DFT results

CrFeMn₂Sc₂ (space group No. 12) by DFT-r2SCAN (remark: doubtful; without LO-TO splitting) → ω_max(Γ) 302 cm-1
AgLaOSe (space group No. 129), uniaxially strained by -2% along [001] by DFT-r2SCAN → static dielectric constant 21.3
Se₂Te (space group No. 5) by rev-vdW-DF2 → formation enthalpy -0.02 eV per atom
AsCd₂P₃Si₂ (space group No. 5), cell parameters taken from Cd₂Ge₂AsP₃ by DFT-HSE06 → calculated bandgap energy 2.03 eV
As₃AuTi₂ (space group No. 115) by OFR2 → mean atomic volume 17.1 A^3/atom
ordered ZnS₀.₈₇₅Se₀.₁₂₅ (space group No. 156) by rev-vdW-DF2 (remark: doubtful: it includes the strain energy of another functional's geometry) → formation enthalpy -0.87 eV per atom
BPd₂ (space group No. 58) by optPBE-vdW → DOS within ~0.4 eV of EF 0.281 states/eV per atom
CuOSc₃ (space group No. 221) by MS0 → DOS within ~0.2 eV of EF 0.954 states/eV per atom
InN₆Sc₄Y (space group No. 6) by DFT-PBEsol → calculated bandgap energy 0.46 eV
ordered Mg₀.₃₇₅Zn₀.₆₂₅S (space group No. 156) by DFT-r2SCAN → formation enthalpy -1.23 eV per atom
Se₂TaTe₂Zr (space group No. 156) by DFT (LDA) → formation enthalpy -0.83 eV per atom
L10 AuCu (space group No. 123), uniaxially strained by +1% along [100] by PET-OMAD-S (machine-learned potential) → mean atomic volume 14.2 A^3/atom [experiment: unstrained AuCu (P4/mmm): volume 14.39 Å³/atom (diffraction)]